Calculated properties

[r2SCAN] orthorhombic GaIrSc(1 0 0) surface (#62), slab thickness = 6.3 Å: electron work function = 3.15 eV
[HSE12] CaAgSb (Pnma): calculated smallest valence-to-conduction band gap at the same k-point = 0.965 eV
[PBEsol] monoclinic Al2In3PSb4(0 1 0) surface (#8), slab thickness = 4.4 Å: surface energy σ = 0.43 J/m²
[r2SCAN] trigonal Pd9Ca3B2Ge (#147): electronic DOS in a window of about ±0.4 eV centered on the Fermi energy = 0.321 states/eV per atom
[rev-vdW-DF2] tetragonal GaCuSrN(1 0 0) surface (#129), slab thickness = 11.2 Å: electronic DOS in a window of about ±0.2 eV centered on the Fermi energy = 0.255 states/eV per atom
[r2SCAN] tetragonal InPt2Sc(1 1 0) surface (#123), slab thickness = 21.9 Å: electron work function = 4.29 eV
[MACE-MPA-0 (machine-learned potential)] tetragonal Al4AuPd (#123): softest optical mode frequency at q = 0 (negative if unstable) = 98.30 cm-1
[PET-OMat-S (machine-learned potential)] Ti2Pt2Co3Cu (Pm): formation energy per atom = -0.44 eV per atom
[PET-MAD-S 1.6 (machine-learned potential)] orthorhombic SnCSi6 (#24): arithmetic mean of the Voigt and Reuss shear moduli = 60.58 GPa, E_VRH = 149.2 GPa, highest zone-center phonon frequency of the computed cell = 639.6 cm-1, Voigt-Reuss-Hill Poisson ratio ν_VRH = 0.232, longitudinal sound velocity v_l (polycrystalline) = 7.164 km s⁻¹, transverse sound velocity v_t of the polycrystalline aggregate = 4.233 km s⁻¹
[PBEsol] cubic AlCoMn2 (#216), Au_{Co}, dopant: Au, 12.5% (remark: doubtful: the moment doesn't fit the electron count, so bands are partly filled on this k-mesh): calculated energy separation between the highest filled and lowest empty states = 0.000 eV
[HSE06] tetragonal InCrHf2(1 1 0) surface (#123), slab thickness = 4.6 Å (remark: doubtful): electronic DOS in a window of about ±0.2 eV centered on the Fermi energy = 0.621 states/eV per atom
[PBEsol] TlMoOCl4, N_{O} in a sheet, 1 out of 4: total magnetic moment per cell = 3 Bohr magnetons, maximum site-projected spin moment = 0.432 Bohr magnetons
[rVV10] paraguanajuatite (Bi2Se3), Ge_{Bi}, 1 out of 14: calculated energy separation between the highest filled and lowest empty states = 0.000 eV
[PBEsol] orthorhombic GaIn4P4Sb(1 0 0) surface (#44), slab thickness = 4.2 Å: surface energy σ = 0.51 J/m²
[WC] monoclinic Ni7Fe5(1 0 0) surface (#12), slab thickness = 15.8 Å: calculated VBM–CBM gap = 0.00 eV
[r2SCAN+D3(BJ)] rhombohedral TaSe2H (#160): a-axis length = 3.420 Å, c lattice constant = 19.98 Å
[PBEsol] cubic SnPd7 (#225), In_{Sn}, 1 out of 4: ΔE_sub = 0.32 eV
[PBEsol] GaSiTe4 (I-4), Ge substituting for Ga, 1 in 8: ΔE_sub = 0.46 eV
[PBEsol] hexagonal NiCo2Ru (#187) (remark: without LO-TO splitting): highest Γ-point phonon frequency = 297 cm-1
[r2SCAN] monoclinic Ge2SSe (#8), neutral V_{Ge} (site 4 of 8), 48 atoms/cell: calculated largest eigenvalue gap in the neighborhood of the Fermi level = 0.325 eV, calculated energy separation between the highest filled and lowest empty states = 0.000 eV; vs measured: undoped Ge2SSe (alloy, Pnma): band gap = 1.28 eV (optical absorption)
[r2SCAN] hexagonal PdVS2 (#187), neutral v_{S}, 36 atoms/cell: electronic DOS in a window of about ±0.4 eV centered on the Fermi energy = 0.611 states/eV per atom
[RS-DDH] orthorhombic GaLaO3, Ti_{La}, 1 out of 8 (remark: doubtful): calculated largest eigenvalue gap in the neighborhood of the Fermi level = 3.496 eV; vs measured: undoped GaLaO3 (Pnma): band gap = 4.4 eV
[PET-MAD-S 1.6 (machine-learned potential)] hexagonal Sn2Ta (#181): average volume per atom = 20.5 Å^3/atom; vs measured: Sn2Ta (Fddd): volume = 22.04 Å³/atom (diffraction)
[r2SCAN] orthorhombic Ag3Au (#62), Ga_{Au}, 1 out of 8: a-axis length = 5.013 Å, unit cell dimension b = 9.505 Å, c lattice constant = 5.805 Å, average distance from the dopant site to its 12 nearest neighbors = 2.882 Å, volume change per atom = -0.331 %
[WC] CrPO5 (Cc), Mo substituting for Cr, 1 in 4 (remark: doubtful: it includes the strain energy of another functional's geometry): ΔE_sub = -0.84 eV
[PBEsol+DMFT] cubic AlWTi2 (#225): largest long-lived d-shell local moment in the paramagnetic state = 0.097 Bohr magnetons, maximum instantaneous local moment of a d shell = 1.611 Bohr magnetons, QP mass enhancement = 1.119
[HSE06] triclinic Hg2Cu4Si2S4TeSe3 (#1): formation energy per atom = -0.43 eV per atom
[rVV10] monoclinic Sb2AsS2 (#12), In_{Sb} (3-fold site), 1 out of 12 (remark: doubtful: the average over energy may be far from the value at the Fermi level itself, and can even change the other way): electronic DOS in a window of about ±0.4 eV centered on the Fermi energy = 0.062 states/eV per atom
[r2SCAN+rVV10] cubic CuNiCoSi (#216), neutral Ni_{Co}, 32-atom host supercell, chemical potentials taken from the elemental phases: E_f = -0.40 eV
[r2SCAN+D3(BJ)+SOC] A15 IrV3: electronic DOS in a window of about ±0.4 eV centered on the Fermi energy = 0.715 states/eV per atom
[SevenNet-0 (machine-learned potential)] orthorhombic Ni3Pd2Co2 (#44): bulk modulus = 194 GPa
[HISS] trigonal GaMn8Zr3 (#156), neutral V_{Zr} (next to 12 Mn and 4 Zr), 36 atoms/cell: electronic DOS in a window of about ±0.4 eV centered on the Fermi energy = 0.383 states/eV per atom, spin polarization near E_F = -15.73 %, maximum site-projected spin moment = 3.690 Bohr magnetons